Calculations on a neutral N vacancy (site 1 of 3) in Ti4NbN5 (R-3m) (40-atom cell) with DFT-PBEsol yield a density of states within about 0.4 eV of the Fermi energy of 0.417 states/eV per atom.
Calculations on In4Sb3As (I-42m) with r2SCAN+SOC yield a density of states within about 0.4 eV of the Fermi energy of 0.418 states/eV per atom.
With PBE+D3(BJ), we obtain for a rhenium dopant on a tungsten site (site 1 of 2) in W2MoVS8 (Pmm2, No. 25) (1-in-4 replacement) a density of states within about 0.4 eV of the Fermi energy of 0.244 states/eV per atom.
Calculations on orthorhombic PtSi with rSCAN yield a density of states within about 0.4 eV of the Fermi energy of 0.236 states/eV per atom.
Calculations on Mg4Ir10CoNiB4 (P4/m, No. 83) with r2SCAN+rVV10 yield a density of states within about 0.4 eV of the Fermi energy of 0.419 states/eV per atom, a spin polarisation near the Fermi level of -18.97 % and a maximum local spin moment of 2.241 μB.
With DFT-PBE, we obtain for Y4P3S (Pm-3m) a density of states within about 0.4 eV of the Fermi energy of 0.203 states/eV per atom, a G_VRH of 61.31 GPa, a Young's modulus (Voigt–Reuss–Hill average) of 149.7 GPa, a largest normal-mode wavenumber at the simulation cell's Brillouin-zone center of 287.2 cm⁻¹ and a mixing energy relative to YS and YP in the Fm-3m structure of -61.15 meV/atom.
With DFT (LDA), we obtain for PdSe (P42/mmc, No. 131) (remark: doubtful) a density of states within about 0.4 eV of the Fermi energy of 0.324 states/eV per atom.
With DFT-PBE, we obtain for a nitrogen dopant on an oxygen site in CuO (P42/mmc, No. 131) (dopant: N, 12.5%) a density of states within about 0.4 eV of the Fermi energy of 0.510 states/eV per atom.
With WC, we obtain for MgAl (P2/m, No. 10) a density of states within about 0.4 eV of the Fermi energy of 0.433 states/eV per atom.
With rSCAN, we obtain for HfTi2N3 (I4/mmm, No. 139) a density of states within about 0.4 eV of the Fermi energy of 0.379 states/eV per atom.
Calculations on InAl5 (C2/m, No. 12) with DFT-PBE yield a density of states within about 0.4 eV of the Fermi energy of 0.431 states/eV per atom.
With DFT-r2SCAN, we obtain for MoAlB MAB phase (Cmcm, No. 63) a density of states within about 0.4 eV of the Fermi energy of 0.211 states/eV per atom.
With DFT-r2SCAN, we obtain for a neutral aluminum vacancy defect in Ti6AlSiC4 (P-6m2, No. 187) (calculated in a cell of 48 atoms) a density of states within about 0.4 eV of the Fermi energy of 0.378 states/eV per atom.
With r2SCAN+rVV10, we obtain for a selenium dopant on a phosphorus site (next to 3 Mn and 6 Ni) in MnNiP (P-62m, No. 189) (dopant: Se, 16.7%) a density of states within about 0.4 eV of the Fermi energy of 0.569 states/eV per atom, a spin polarisation near the Fermi level of -15.04 %, a net μ_spin per cell of 18.74 μB and a maximum local spin moment of 3.218 μB.
With PW91, we obtain for a neutral Cd vacancy (site 1 of 3) in MgCd (P3m1) (24-atom cell) a density of states within about 0.4 eV of the Fermi energy of 0.402 states/eV per atom.
Experiment gives YFe3 (R-3m) an ordered moment of 1.77 μB (polycrystal, for Fe, 2 K, mean over Fe sites). Calculations on YFe3 (R-3m, No. 166) with DFT-PBEsol yield a density of states within about 0.4 eV of the Fermi energy of 1.038 states/eV per atom, a spin polarisation near the Fermi level of -11.29 % and a maximum local spin moment of 1.951 μB.
Calculations on a tellurium dopant on a selenium site (site 2 of 7) in TiPt3SSe7 (Pm, No. 6) (1-in-14 replacement) with DFT-r2SCAN yield a density of states within about 0.4 eV of the Fermi energy of 0.148 states/eV per atom.
With DFT-PBEsol, we obtain for VRuCoNiSi8 (Cm, No. 8) a density of states within about 0.4 eV of the Fermi energy of 0.362 states/eV per atom and a mixing energy relative to Ru2CoNiSi8 and V2CoNiSi8 in the C2/m structure of 16.30 meV/atom.
Calculations on the neutral carbon self-interstitial in MoSiC2 (P3m1, No. 156) (calculated in a cell of 32 atoms) with DFT-r2SCAN yield a density of states within about 0.4 eV of the Fermi energy of 0.320 states/eV per atom.
Calculations on Cd substituting for Ga (next to 1 P and 3 Sb) in Ga2PSb (R3m) (12.5% Cd) with LAK yield a density of states within about 0.4 eV of the Fermi energy of 0.139 states/eV per atom.
With DFT-r2SCAN, we obtain for rock-salt HfN (Fm-3m) a density of states within about 0.4 eV of the Fermi energy of 0.272 states/eV per atom.
With LDA (VWN), we obtain for Fe3Ni5 (P2/m, No. 10) a density of states within about 0.4 eV of the Fermi energy of 1.183 states/eV per atom, a spin polarisation near the Fermi level of -32.12 % and a maximum local spin moment of 2.379 μB.
With DFT-PBE, we obtain for Sb substituting for S in rock-salt EuS (Fm-3m) (6.25% Sb) a density of states within about 0.4 eV of the Fermi energy of 0.906 states/eV per atom, a spin polarisation near the Fermi level of 85.25 %, a net μ_spin per cell of 110.8 μB and a maximum local spin moment of 6.566 μB.
Calculations on a germanium dopant on an antimony site in LiZnSb (Pmmn, No. 59) (25% Ge doping, +0.5% biaxial strain in the (100) plane) with DFT-r2SCAN yield a density of states within about 0.4 eV of the Fermi energy of 0.188 states/eV per atom.